DFT (r2SCAN) predicts that chalcostibite CuSbS2 (Pnma) (-0.5% biaxial strain in the (001) plane) has a lowest optical phonon frequency at Γ (imaginary shown as negative) of 35.14 1/cm, an average lattice thermal conductivity at 300 K of 3.261 W m⁻¹ K⁻¹ and an average lattice thermal conductivity of the isotopically pure crystal at 300 K of 3.271 W m⁻¹ K⁻¹. Experiment gives unstrained CuSbS2 (Pnma) a thermal conductivity of 1.5 W/(m K) (300 K).
hybrid DFT (HSE06) predicts that GaPtTiSc (#99) has a lowest optical phonon frequency at Γ (imaginary shown as negative) of 96.36 1/cm.
DFT (r2SCAN) gives Ba$_2$NF (#166) (+1.6% isotropic strain within the (0001) plane) a lowest optical phonon frequency at Γ (imaginary shown as negative) of 43.77 1/cm.
PET-OMat-S (machine-learned potential) gives Sn$_3$AuBa (#107) a lowest optical phonon frequency at Γ (imaginary shown as negative) of 44.71 1/cm.
GAM predicts that AuNa$_4$Br$_3$ (#65) has a lowest optical phonon frequency at Γ (imaginary shown as negative) of 34.31 1/cm, an average electronic part of the relative permittivity of 3.294 and a long-wavelength index of refraction (isotropic average) of 1.815.
DFT-PBEsol predicts that GeS$_2$ (germanium disulfide) (#122) (external pressure of 2 GPa) has a lowest optical phonon frequency at Γ (imaginary shown as negative) of 97.70 1/cm, an average lattice thermal conductivity at 300 K of 4.389 W m⁻¹ K⁻¹, a basal-plane (⊥ c) lattice thermal conductivity at T = 300 K of 3.361 W m⁻¹ K⁻¹, a c-axis phonon thermal conductivity κ$_{ph}$ at T = 300 K of 6.446 W m⁻¹ K⁻¹ and an average lattice thermal conductivity of the isotopically pure crystal at 300 K of 4.506 W m⁻¹ K⁻¹.
Stillinger-Weber (force field) predicts that Cd$_3$Zn$_2$S$_2$Te$_3$ (#44) has a lowest optical phonon frequency at Γ (imaginary shown as negative) of 53.07 1/cm.
r2SCAN+D3(BJ) gives WMo3Se8 (P-6m2) (+0.75% uniaxial strain along [11-20]) a lowest optical phonon frequency at Γ (imaginary shown as negative) of 16.59 1/cm.
DFT-PBEsol predicts that ZnCdMg$_2$S$_4$ (#111) has a lowest optical phonon frequency at Γ (imaginary shown as negative) of 67.65 1/cm, an average electronic part of the relative permittivity of 5.051, a long-wavelength index of refraction (isotropic average) of 2.247 and a birefringence (n$_e$ − n$_o$) of -0.033.
DFT (r2SCAN) gives In$_2$Ni (#225) (+1% isotropic strain within the (001) plane) a lowest optical phonon frequency at Γ (imaginary shown as negative) of 132.2 1/cm.
DFT-PBEsol predicts that VSe (P63/mmc) (-2.4% biaxial strain in the (0001) plane) (remark: not the ground state) has a lowest optical phonon frequency at Γ (imaginary shown as negative) of 176.6 1/cm.
HISS gives CrB-type molybdenum monoboride a lowest optical phonon frequency at Γ (imaginary shown as negative) of 213.4 1/cm.
WC predicts that rock-salt ScN (Fm-3m) (+4.5% uniaxial strain along [111]) has a lowest optical phonon frequency at Γ (imaginary shown as negative) of 275.3 1/cm.
DFT (r2SCAN) gives VFe (#221) (-1% isotropic strain within the (001) plane) (remark: doubtful) a lowest optical phonon frequency at Γ (imaginary shown as negative) of 197.2 1/cm.
DFT-PBEsol predicts that Sn$_2$SrBaS$_6$ (#38) has a lowest optical phonon frequency at Γ (imaginary shown as negative) of 33.16 1/cm.
DFT-PBEsol predicts that AlZn$_2$Y (#38) has a lowest optical phonon frequency at Γ (imaginary shown as negative) of 86.27 1/cm, a total EPC strength λ of 0.313 and an electron mean free path at 300 K of 7.441 nm.
DFT (r2SCAN) predicts that Al$_2$CuAgO$_4$ (#187) (-3.6% equibiaxial strain in (0001), other strain components zero) has a lowest optical phonon frequency at Γ (imaginary shown as negative) of 57.34 1/cm, an average electronic part of the relative permittivity of 5.487, a long-wavelength index of refraction (isotropic average) of 2.342 and a birefringence (n$_e$ − n$_o$) of -0.256.
revPBE0 predicts that Sr$_2$SiO$_4$ (strontium orthosilicate) (#11) has a lowest optical phonon frequency at Γ (imaginary shown as negative) of -39.87 1/cm.
DFT (r2SCAN) gives MgZn5S4Se2 (P3m1) a lowest optical phonon frequency at Γ (imaginary shown as negative) of 36.00 1/cm, an average electronic part of the relative permittivity of 5.381, a long-wavelength index of refraction (isotropic average) of 2.320 and a birefringence (n$_e$ − n$_o$) of -0.004.
PET-OMat-S (machine-learned potential) gives Cu$_3$Rh (#47) a lowest optical phonon frequency at Γ (imaginary shown as negative) of 115.3 1/cm.
DFT (r2SCAN) gives delta-WN (P-6m2) a lowest optical phonon frequency at Γ (imaginary shown as negative) of 471.7 1/cm.
hybrid DFT (HSE06) predicts that Y2IrSi (Amm2) (+2% uniaxial strain along [001], other dimensions held) has a lowest optical phonon frequency at Γ (imaginary shown as negative) of 89.90 1/cm.
PET-OMat-S (machine-learned potential) predicts that MoVTa$_{10}$ (#12) has a lowest optical phonon frequency at Γ (imaginary shown as negative) of 77.38 1/cm.
DFT (r2SCAN) predicts that RuMgO$_4$ (#30) (+1.6% isotropic strain within the (001) plane) has a lowest optical phonon frequency at Γ (imaginary shown as negative) of 153.3 1/cm.
HSE06+D3(BJ) gives ScSb2Se2S2Br (C2/m) (+2% uniaxial strain along [010], other dimensions held) a lowest optical phonon frequency at Γ (imaginary shown as negative) of 49.89 1/cm.
DFT-PBEsol gives CdZnHg2STe3 (Amm2) (-1.6% biaxial strain in the (001) plane) a lowest optical phonon frequency at Γ (imaginary shown as negative) of 19.56 1/cm.
PET-MAD-S 1.6+D3(BJ) (machine-learned potential) predicts that Zn$_3$Be$_2$Se$_4$Te (#44) has a lowest optical phonon frequency at Γ (imaginary shown as negative) of 56.05 1/cm.
PET-OMat-S (machine-learned potential) gives CoLaH$_6$ (#166) a lowest optical phonon frequency at Γ (imaginary shown as negative) of 85.70 1/cm.
DFT (r2SCAN) gives SnTi$_3$ (#221) (-1.6% isotropic strain within the (001) plane) a lowest optical phonon frequency at Γ (imaginary shown as negative) of 150.1 1/cm.
GFN1-xTB (tight binding) predicts that NbS$_2$ (niobium disulfide) (#166) (-1.5% equibiaxial strain in (0001), other strain components zero) has a lowest optical phonon frequency at Γ (imaginary shown as negative) of 172.5 1/cm.
PET-MAD-S 1.6 (machine-learned potential) gives Ir$_4$YSc (#216) a lowest optical phonon frequency at Γ (imaginary shown as negative) of 28.69 1/cm.
hybrid DFT (HSE06) gives InAuNi (#74) a lowest optical phonon frequency at Γ (imaginary shown as negative) of 29.42 1/cm.